| Compound | Symmetry | Theory | Cell volume per atom [Å³/atom] | expt. |
|---|---|---|---|---|
| rock-salt CsH | - | PET-MAD (a learned potential that was trained on r2SCAN), at its own relaxed structure and not DFT's | 32 | volume = 32.40 Å³/atom (diffraction) |
| TlCr5Se8 | C2/m | r2SCAN+D4 | 22 | volume = 20.76 Å³/atom (diffraction) |
| Bi2CdS4 | C2/m | r2SCAN-L | 25 | - |
| Na2O2 | P-62m | SCAN | 12 | volume = 12.40 Å³/atom (diffraction) |
| dolerophanite (Cu2O5S) | - | optB88-vdW | 12 | volume = 11.94 Å³/atom (diffraction) |
| NaLuS2 | R-3m | vdW-DF3-opt2 | 21 | volume = 21.69 Å³/atom (300 K, diffraction) |
| CrB-type NiZr | - | LAK | 17 | volume = 16.65 Å³/atom (diffraction) |
| hexagonal B2Ti | - | r2SCAN0 | 8 | volume = 8.59 Å³/atom (diffraction) |
| half-Heusler BiGdPd | - | PBE0 | 25 | - |
| galena (PbS) | Fm-3m | r2SCAN+rVV10, at 300 K with vibrations | 27 | volume = 25.98 Å³/atom (200 K, diffraction) |
| CaF2 | Fm-3m | SCAN | 13 | volume = 13.50 Å³/atom (100 K, diffraction) |
| Ca12Al14O33 | I-4 | rVV10 | 15 | - |
| NaCl-type CTh | - | DFT-LDA | 18 | - |
| cubic perovskite CaCl3Cs | - | HSEsol | 31 | - |
| B6Ca10Ge16O51 | Pba2 | HSE06+D3 | 11 | - |
| Ag7PbP3S12 | P21/c | MS2 | 22 | volume = 21.37 Å³/atom (293 K, diffraction) |
| In3Lu5 | P63/mcm | vdW-DF-cx | 26 | - |
| NiSc | Pm-3m | r2SCAN+D4 | 15 | volume = 15.94 Å³/atom (diffraction) |
| vacancy-ordered double perovskite Cs2I6Te | - | r2SCAN+rVV10 | 44 | - |
| K2S | Fm-3m | r2SCAN0 | 34 | volume = 33.65 Å³/atom (diffraction) |
| NbSe3 | P21/m | revPBE+D3 | 20 | volume = 21.24 Å³/atom (diffraction) |
| rock-salt NTh | Fm-3m | DFT (PBE) | 17 | volume = 17.07 Å³/atom (diffraction) |
| Ge3Ta5 | I4/mcm | MACE-MPA-0 (a learned potential that was trained on PBE), at its own relaxed structure and not DFT's | 17 | - |
| BaEr2CuO5 | Pnma | DFT (PBE) | 14 | volume = 13.40 Å³/atom (diffraction) |